DFT results

According to DFT-r2SCAN, In2PdIrMg4 (space group P-6m2) has a V/N of 19.5 Å3/atom.
According to DFT-r2SCAN, Al4SnRhSc (space group P4/mmm) has a V/N of 17.8 Å3/atom.
According to DFT-PBEsol, ruthenium metal (-0.75% uniaxial deformation along [11-20]) has a V/N of 13.3 Å3/atom. In experiments on unstrained Ru (P63/mmc), the volume is 13.55 Å³/atom (diffraction).
At the DFT-PBEsol level, TeSe3O (space group P1) (+1.5% uniaxial strain along [010]) shows a V/N of 24.2 Å3/atom.
According to DFT-r2SCAN, InAuPdZr (space group F-43m) has a V/N of 18.6 Å3/atom.
At the PET-OMAD-S (machine-learned potential) level, Zr2CN (space group C2/m) shows a V/N of 12.2 Å3/atom.
According to GFN1-xTB (tight binding), Ga4P3As (space group R3m) has a V/N of 22.8 Å3/atom.
According to DFT (LDA), BaAlBr6 (space group Fm-3m) (at 3 GPa) has a V/N of 38.2 Å3/atom.